Calculated properties

We ran Boltzmann equation in r²SCAN on YPO4 in P21/c and found that its Wigner coherence term as a fraction of the total lattice thermal conductivity at 300 K (r2SCAN, Boltzmann transport) is 11.45 %, its max/min LTC anisotropy at 300 K (DFT-r2SCAN + BTE) is 1.16, its smallest principal value of the lattice thermal conductivity tensor at 300 K from the Boltzmann transport equation with r²SCAN is 3.39 W m⁻¹ K⁻¹, its mean ratio of phonon line width to phonon frequency at 300 K (DFT-BTE, r2SCAN) is 1.77 %, its isotropic average of the lattice thermal conductivity tensor at 300 K (Boltzmann transport, r2SCAN meta-GGA) is 3.72 W m⁻¹ K⁻¹ and its average lattice thermal conductivity at 300 K for a grain size of 20 nm (r2SCAN) is 2.2 W m⁻¹ K⁻¹. As measured, YPO4 (I41/amd) has a thermal conductivity of 12.02 W/(m K) (polycrystal, 98% dense, 293 K, from thermal diffusivity and specific heat). We ran DFT-HSE06 on Pr2FeAlN4 in P21/m, #11 (remark: 4f levels left out) and found that its computed lowest direct bandgap is 1.38 eV.